DFT results

| formula | space group | method | cell volume per atom [Å³ per atom] | experimental value |
|---|---|---|---|---|
| HgSO4 | Pmn21 | LDA | 12.2 | volume 12.59 Å³/atom (diffraction) |
| pyrochlore Yb₂Ti₂O₇ | - | AM05 | 11.4 | volume 11.48 Å³/atom (293 K, diffraction) |